NbW3Se4Te4 in Pm by PBE+D3(BJ) -> volume 22.3 Å³ per atom
diplatinum silicide (Pt₂Si) in No. 189, at 5 GPa by PET-MAD-S 1.6 (machine-learned potential) -> volume 14.3 Å³ per atom [lab value: Pt2Si (I4/mmm) at ambient pressure: volume 15.49 Å³/atom (diffraction)]